Compound	Space group	expt.	Functional	Remark	Result
Sr2NbSnO6	P4/mmm	-	rVV10	-	density of states N(E) averaged over approximately EF ± 0.2 eV 0.419 states/eV per atom
chalcopyrite silver indium ditelluride	-	highest zone-centre phonon = 168 cm⁻¹ (far-infrared reflectivity)	DFT (LDA)	without LO-TO splitting	top zone-centre optical mode 171 cm^-1